Formula	Space group	Case	Functional	Remark	Calculated smallest direct gap [eV]	experiment
SrBi2O6	No. 162	at 12 GPa	PBE0	-	3.889	-
TiRuTe	F-43m	-	HSE	-	1.954	-
CsYTe2	No. 160	-	GGA-PBEsol	-	1.685	-
Sc2BiAsO6	No. 160	-	DSH	-	6.043	-
RbNaCdTe2	No. 119	-	EV93	-	1.610	-
ordered Mg0.25Cd0.75S0.5Se0.5	No. 42	-	mTASK	-	3.166	-
MgAg2GeSe4	No. 82	-	HSE	-	1.583	-
Cs2GeF2Cl4	No. 139	at 3 GPa	HSE	-	4.169	-
Ca2GeTe3	No. 164	-	DFT-LDA	-	1.523	-
SiP	R3m	on the lattice of GeP	HISS	-	2.702	unstrained SiP (Cmc21): band gap 1.71 eV
Cd3PBrI2	No. 6	+0.75% uniaxial strain along [010]	HSE	-	2.166	-
SrCa2Sb2	No. 164	-	rMGGAC	doubtful: the run may have ended in a false, metastable or unconverged electronic or spin state	2.474	-
ordered Ga0.75Al0.25As	No. 215	on the lattice of Ga3AlP4	CAM-B3LYP	-	4.519	Ga0.75Al0.25As (alloy, F-43m): band gap 1.81 eV (film, 300 K, direct, reflectivity)
SrCaYAgSe4	No. 10	-	mTASK	-	2.723	-
Y2S2Se	Immm	+4.5% shear strain between [010] and [100]	AM05	-	2.124	-
Na2CdSnSe4	No. 82	on the lattice of Na2CdSnS4	DD-r²SCANH	-	3.213	-